Calculated properties

| Formula | Symmetry | System | Functional | Remark | Formation energy [eV/atom] | experimental value |
|---|---|---|---|---|---|---|
| Mn2CoNi | Cmmm, #65 | - | r2SCAN-L | doubtful: it includes the strain energy of another functional's geometry | 0.09 | - |
| Co2NiPdSi4 | P1, #1 | periodic 1/1 multilayer | LAK | doubtful: it includes the strain energy of another functional's geometry | -0.16 | - |
| TaNbGa | I4mm, #107 | - | PET-OMat-S (machine-learned potential) | - | -0.17 | - |
| VMoGe4 | Cmme, #67 | periodic 2/2 multilayer | PET-MAD-S 1.6 (machine-learned potential) | - | -0.07 | - |
| NiCo3Al2 | P4/mmm | - | r2SCAN-L | doubtful: it includes the strain energy of another functional's geometry | -0.32 | - |
| Sc4Ir2CoNi | R-3m | 1 + 1 superlattice | mBEEF | doubtful: it includes the strain energy of another functional's geometry | -0.75 | - |
| SrCoPdGa | P21/m | 2 + 2 superlattice | GGA-PBEsol | - | -0.36 | - |
| Ni2MnFe | Pmma, #51 | periodic 2/2 multilayer | GGA-PBEsol | not the ground state | 0.00 | - |
| RuCoCuGa | P4mm, #99 | - | DFT-LDA | doubtful: it includes the strain energy of another functional's geometry | 0.06 | - |
| NbPt3 | I4/mmm, #139 | - | r2SCAN meta-GGA | - | -0.71 | - |
| Zr4Ta2BiSb | P4/mmm, #123 | periodic 2/2 multilayer | OFR2 | - | -0.28 | - |
| FrKAu2Te2 | P-3m1, #164 | - | PET-MAD-S 1.6 (machine-learned potential) | - | -0.74 | - |
| pyrite iridium oxide | - | - | SevenNet-l3i5 (machine-learned potential) | - | -0.68 | IrO2 (P42/mnm): formation enthalpy -242 kJ/mol |
| CsSrSb | P4/nmm, #129 | - | WC | doubtful: it includes the strain energy of another functional's geometry | -0.81 | - |
| Co2Cu | I4/mmm, #139 | - | SevenNet-0 (machine-learned potential) | doubtful: it relaxed to a cell whose proportions differ from the given one's by over 8% | 0.06 | - |
| Eu4As2O | I4/mmm | - | r2SCAN meta-GGA | - | -1.91 | - |
| Mg2ZrTiO6 | R3 | 1 + 1 superlattice | RPA@r2SCAN | - | -3.27 | - |
| Nb3Si | Pmmn, #59 | - | AM05 | - | -0.26 | - |
| WC-type TaC | P-6m2 | - | WC | doubtful: it includes the strain energy of another functional's geometry | -0.27 | TaC (phase not stated): formation enthalpy -144.1 kJ/mol (single crystal, 298.15 K, extrapolated to x = 1 from TaC_x data, oxygen bomb calorimetry) |
| VW3 | Immm, #71 | - | rSCAN | doubtful: it includes the strain energy of another functional's geometry | -0.09 | - |
| NbMoWAl | P4/mmm, #123 | periodic 1/1 multilayer | HSE06 hybrid DFT | - | 0.00 | - |
| triiron aluminide (Fe3Al) | Pm-3n, #223 | - | MACE-MPA-0 (machine-learned potential) | - | -0.17 | Fe3Al (Fm-3m): formation enthalpy -78 kJ/mol, or -0.202 eV/atom (assessed experimental data) |
| YAgO2 | P63/mmc | - | BEEF-vdW | - | -2.38 | - |
| ordered RuCoCuAl0.5Ga0.5 | P4mm, #99 | periodic 2/2 multilayer | HSE06 hybrid DFT | doubtful: the cell isn't fully relaxed | -0.11 | - |